{"compound": "YZnGaO4 (yttrium zinc gallium oxide)", "space_group": "R3m, #160", "system": "(10-10) plane strained biaxially by +1.6%", "method": "PBE", "electron effective mass [m_0]": 0.32}
{"compound": "cubic strontium titanate", "space_group": "Pm-3m, #221", "system": "under 3 GPa pressure", "experiment": "SrTiO3 (Pm-3m): electron mass = 1.5 mₑ (a cyclotron mass, at a low temperature, by quantum oscillations, on electron-doped single crystals)", "method": "PBEsol", "electron effective mass [m_0]": 0.53}
{"compound": "gallium antimonate (GaSbO4)", "space_group": "P3_121, #152", "system": "with the lattice vectors of GaAsO4", "method": "PBE", "electron effective mass [m_0]": 0.35}
{"compound": "InAlS3", "space_group": "R-3c", "method": "PBEsol", "electron effective mass [m_0]": 0.12}
{"compound": "MgFBr", "space_group": "P6_3/mmc, #194", "method": "optB88-vdW", "electron effective mass [m_0]": 0.38}
{"compound": "ZrPtS4 (zirconium platinum sulfide)", "space_group": "P2/m, #10", "system": "-2% [010] uniaxial strain", "method": "PBE+D3(BJ)", "electron effective mass [m_0]": 0.42}
{"compound": "Pb2HfTiO6", "space_group": "I4mm", "system": "at 5 GPa", "method": "PBEsol", "remark": "doubtful", "electron effective mass [m_0]": 0.80}
{"compound": "Cd3ZnSe4 (cadmium zinc selenide)", "space_group": "P3m1, #156", "system": "+4.5% [11-20] uniaxial strain", "method": "PW91", "electron effective mass [m_0]": 0.07}